Calculated properties

## orthorhombic ZrGeTe₄ in Cmc2₁
DFT (r2SCAN) results
lattice constant a: 4.029 Å
lattice constant b: 16.76 Å
lattice constant c: 11.15 Å
density: 5.946 g/cm³
mean distance to the nearest neighbour: 2.741 Å
measured: a = 3.979, b = 15.93, c = 10.996 Å (150 K, diffraction, on the paper's own axes)

## cubic Fe₄InAuSe₈ in F-43m
MACE-MPA-0 (machine-learned potential) results
lowest optical phonon at the zone centre (negative if imaginary): 31.07 cm⁻¹

## monoclinic HfGeO₄ in Pc
DFT (r2SCAN) results
remark: doubtful
hole mass (harmonic mean over directions): 3.323 m_e

## cubic perovskite CdRbCl₃
r2SCAN+rVV10 results
Poisson's ratio (Hill average): 0.310
longitudinal speed of sound in a polycrystal: 4.095 km/s
transverse speed of sound in a polycrystal: 2.150 km/s
elastic Debye temperature: 236.2 K

## Ti₃C₂Ge MAX phase, biaxially strained by +1.6% in the (0001) plane
DFT (r2SCAN) results
remark: doubtful: the average over energy may be far from the value at the Fermi level itself, and can even change the other way
density of states within about 0.4 eV of the Fermi level: 0.303 states/eV per atom

## rhombohedral Ti₂Zr₂HfN₅ in R3m, (0001) in-plane biaxial strain of +1.5%, no out-of-plane cell relaxation
DFT (PBEsol) results
density of states within about 0.2 eV of the Fermi level: 0.391 states/eV per atom
mean in-plane stress, positive in tension: 8.933 GPa

## tetragonal AlGaPSb in I-4m2
DFT (PBEsol) results
bulk modulus: 66 GPa

## VHfSe₄, freestanding sheet, under an in-plane biaxial strain of +1%
MACE-MPA-0 (machine-learned potential) results
energy relative to the unstrained cell: 1.483 meV/atom
mean in-plane stress, positive in tension: 0.621 N/m

## trigonal ZnCdMg₂O₄ in P3m1
GW (G0W0 from PBE) results
computed band gap: 1.8 eV

## TaNbN in Cm, +4.5% biaxial strain in the (001) plane, other dimensions held
LAK results
computed band gap: 0.0 eV

## zinc-blende ZnSe in F-43m
DFT (PBEsol) results
volume: 22 Å³ per atom
measured: volume 22.76 Å³/atom (diffraction)

## In in Pm-3m
DFT (r2SCAN) results
density of states within about 0.2 eV of the Fermi level: 0.522 states/eV per atom

## NaFeHf2O6 in Amm2
DFT (r2SCAN) results
remark: not the ground state
net moment: 0.5 μB per atom

## B2 RuSc in Pm-3m, (001) in-plane biaxial strain of +1.5%, no out-of-plane cell relaxation
DFT (PBE) results
remark: without LO-TO splitting
top optical phonon: 198 cm⁻¹

## cubic SnAuNi₂ in Fm-3m
DFT (PBE) results
lattice constant a: 6.205 Å
density: 12.04 g/cm³
mean distance to the nearest neighbour: 2.687 Å

## cubic ZnTe in F-43m, biaxially strained by +1.5% in the (110) plane
DFT (PBEsol) results
remark: doubtful
mean electronic relative permittivity: 9.159
measured: unstrained ZnTe (sphalerite, F-43m): electronic permittivity 7.28

## rhombohedral Ge₂Ga₂Te₅ in R3m, (0001) in-plane biaxial strain of +1.5%, no out-of-plane cell relaxation
rev-vdW-DF2 results
mean distance to the nearest neighbour: 2.831 Å
shortest distance from Ge to its first shell of neighbours: 2.813 Å

## hexagonal InY₂P₃ in P-6m2
DFT (r2SCAN) results
computed band gap: 0.0 eV

## orthorhombic WCrN₂ in Pmm2, uniaxial [010] strain of -2%
PW91 results
density of states within about 0.2 eV of the Fermi level: 0.611 states/eV per atom
mean Fermi velocity: 3.377 10⁵ m/s

## rhombohedral InB₃P₄ in R3m
TPSS results
remark: doubtful: it includes the strain energy of another functional's geometry
energy of formation: -0.1 eV per atom

## tetragonal PdCo₂Fe₂ in I4mm
PET-OMat-S (machine-learned potential) results
volume: 12 Å³ per atom

## tetragonal SnHfSi₂O₈ in I-4m2, biaxially strained by +1% in the (110) plane
DFT (PBEsol) results
computed band gap: 2.8 eV

## orthorhombic CoBaSO in Cmcm
DFT (PBEsol) results
density of states within about 0.2 eV of the Fermi level: 0.640 states/eV per atom
largest spin moment on one atom: 2.197 μB
measured: ordered moment 3.017 μB (orthorhombic, BaZnSO type, single crystal, for Co, 100 K, neutron Laue diffraction refinement)

## tetragonal Ti₂PbSrO₆ in P4/mmm
DFT (r2SCAN) results
remark: doubtful
hole mass (harmonic mean over directions): 1.436 m_e

## CoNbSe4 in P-6m2, -0.5% biaxial strain in the (0001) plane
rev-vdW-DF2 results
lattice constant a: 3.415 Å
lattice constant c: 11.58 Å
density: 6.639 g/cm³
mean distance to the nearest neighbour: 2.493 Å
shortest distance from Co to its first shell of neighbours: 2.387 Å
longest distance from Co to its first shell of neighbours: 2.387 Å

## Lu2In3Zn3 in Pmm2
DFT (PBE) results
computed band gap: 0.0 eV

## rock-salt CsCl, at 1 GPa
DFT (r2SCAN) results
volume: 40 Å³ per atom
measured: CsCl (Fm-3m) at ambient pressure: volume 43.24 Å³/atom (diffraction)

## orthorhombic Zr₂BiKO₆ in Pmm2, ε = +3.6% along [010], all other strain components zero
GLLB-SC results
computed band gap: 5.7 eV

## tetragonal Ruddlesden-Popper Sr3Hf2O7 in I4/mmm, +1.6% biaxial strain in the (001) plane
DFT (r2SCAN) results
computed smallest direct gap: 4.272 eV

## Cu2CdHfO4 in I4mm
DFT (r2SCAN) results
volume: 12 Å³ per atom

## NbP in I41md
DFT (PBEsol) results
elastic constant C44: 106.0 GPa
Poisson's ratio (Hill average): 0.265
longitudinal speed of sound in a polycrystal: 7.319 km/s
transverse speed of sound in a polycrystal: 4.136 km/s
elastic Debye temperature: 548.9 K
measured: C44 109 GPa (tetragonal non-centrosymmetric, single crystal, 77 K, ultrasound pulse-echo)

## cubic WO₃ in Pm-3m, (110) in-plane biaxial strain of -3%, no out-of-plane cell relaxation
DFT (PBE) results
remark: doubtful
lowest optical phonon at the zone centre (negative if imaginary): -258.2 cm⁻¹